Computed values

We ran DFT (LDA) on a (010) film of NiAgSe3 (about 12 Å thick (on the ordered crystal's own axes), with Te for the outermost Se) and found that its mean density of states in a window of roughly ±0.2 eV centred on E_F is 0.657 states/eV per atom.

When the (11-20) face of Hg2Zn2SeTe3 (space group P3m1) (film thickness 10.9 Å) is calculated with hybrid DFT (HSE06), the calculated E_g is 1.54 eV.

When the point defect Cu_{Ga} (q = 0) (5-fold site) in La2Cu4Ga3Sn (space group P-4m2) (30-atom host supercell, chemical potentials taken from the elemental phases) is calculated with DFT-PBEsol, the formation enthalpy is 1.30 eV.

We ran DFT (r2SCAN) on the (001) surface of FeCu8 (space group I4/mmm) (5.3 Å film) (remark: not the ground state; doubtful) and found that its electron spin polarization in an energy window around E_F is -11.62 %.

When PdNiCu (space group I4mm) is calculated with DFT-PBEsol, the a-axis lattice constant is 2.651 Å and the cell length c is 10.38 Å.

When the (110) face of Mn2IrAl (space group F-43m) (film thickness 4.1 Å) is calculated with PBEsol+SOC, the electron work function is 4.24 eV.

When a (001) film of ErTiGe (about 8 Å thick, with lanthanum in place of the outermost erbium) is calculated with hybrid DFT (HSE06), the magnetic moment is 0.27 Bohr magnetons per atom.

We ran DFT (r2SCAN) on the point defect V_{Zr} (q = 0) in Zr2TiGe2 (space group P4/mbm) (30-atom host supercell, chemical potentials taken from the elemental phases) and found that its formation enthalpy is 3.62 eV.

We ran DFT (r2SCAN) on the (010) face of MgSe2 (space group C2/m) (film thickness 8.9 Å) and found that its calculated E_g^dir is 0.937 eV.

When ScIr2Co (space group C2/m) is calculated with BEEF-vdW, the calculated E_g is 0.00 eV.

We ran r2SCAN+D3(BJ) on Zr6BiSb (space group Pm-3) and found that its mean density of states in a window of roughly ±0.4 eV centred on E_F is 1.232 states/eV per atom.

We ran DFT-PBEsol on the point defect Zn_{Cu} (site 2 of 2) in Cu3VS2Te2 (space group Cmm2) (1/12 substitution) and found that its total spin moment m_s of the cell is 1 μB and its largest on-site spin moment is 0.482 μB.

When barium oxide (space group F-43m) is calculated with DFT (r2SCAN), the isotropic shear modulus μ (Hill approximation) is 8.73 GPa, the isotropic Young's modulus in the Voigt–Reuss–Hill (VRH) scheme is 24.84 GPa, the elastic tensor component C11 is 57.64 GPa, the elastic tensor component C12 is 50.63 GPa, the elastic tensor component C44 is 15.82 GPa and the Poisson's ratio (Voigt–Reuss–Hill average) is 0.422. In the lab, BaO (Fm-3m) shows a shear modulus of 35.4 GPa. In the lab, BaO (rock salt, Fm-3m) shows a Poisson's ratio of 0.297 (298 K, adiabatic, Hill average of single-crystal constants, ultrasonic pulse).

We ran HSEsol on the (010) face of MgBi2O4 (space group C2/m) (film thickness 8.4 Å) and found that its conduction band minimum below the vacuum level is 2.76 eV.

When Zn2Ge2Sb3As (space group C2) is calculated with MACE-MPA-0 (machine-learned potential), the isotropic shear modulus μ (Hill approximation) is 17.67 GPa, the isotropic Young's modulus in the Voigt–Reuss–Hill (VRH) scheme is 47.35 GPa, the maximum phonon frequency at Γ (simulation cell) is 221.3 1/cm, the mixing energy relative to ZnGeAs2 and ZnGeSb2 in the I-42d structure is 8.184 meV atom⁻¹, the Poisson's ratio (Voigt–Reuss–Hill average) is 0.340 and the v_L (polycrystal) is 3.691 km s⁻¹.

We ran hybrid DFT (HSE06) on a (001) film of Sr3Rh4Zn2 (roughly 8 angstroms thick, using the ordered phase's crystallographic axes, outermost rhodium atoms replaced by platinum) and found that its calculated E_g is 0.00 eV.

We ran r2SCAN+D3(BJ)+SOC on the point defect I_{Br} in cubic CsYbBr3 (1/24 substitution) and found that its substitution energy E_sub is 0.73 eV.

We ran r2SCAN+rVV10 on SrReF6 (space group Fm-3m) and found that its magnetic moment is 0.38 Bohr magnetons per atom.

When Ir8Mg5CdSi2 (space group Amm2) is calculated with r2SCAN+SOC (remark: doubtful: it includes the strain energy of another functional's geometry), the ΔH_f is -0.41 eV per atom.

When the (110) face of W4Mo3 (space group C2/m) (film thickness 4.3 Å) is calculated with HSEsol (remark: doubtful: it includes the strain energy of another functional's geometry), the surface energy γ is 3.84 J m⁻².

When Cu substituting for Au in Ca2AuAg (space group Fm-3m) (1 in 8) is calculated with hybrid DFT (HSE06), the mean density of states in a window of roughly ±0.4 eV centred on E_F is 0.556 states/eV per atom.

When the (11-20) face of CsCaSbCl6 (space group P312) (film thickness 10.5 Å) is calculated with optPBE-vdW, the VBM depth below vacuum is 6.91 eV.

When the (100) face of GdCuGa3 (space group I4mm) (film thickness 4.1 Å) is calculated with DFT-PBEsol, the surface energy γ is 1.25 J m⁻².

We ran BEEF-vdW on the point defect I_{Br} in Ag3Br2Cl2 (space group P-1) (1/10 substitution) and found that its mean density of states in a window of roughly ±0.4 eV centred on E_F is 0.453 states/eV per atom.